DFT results

We ran r2SCAN+U on Ni3(PO4)(P2O7) (space group P21/c) and found that its volume is 11.5 Å3/atom.
When B4CaO12Ti3 (space group C2) is calculated with r2SCAN+U, the volume is 10.3 Å3/atom.
We ran r2SCAN on FeHC5O4 (space group C2/m) and found that its volume is 10.1 Å3/atom. As measured, FeHC5O4 (C2/m) has a volume of 10.33 Å³/atom (293 K, diffraction).
We ran r2SCAN on Mg5Pd4Rh (space group P4/mmm) and found that its volume is 15.5 Å3/atom.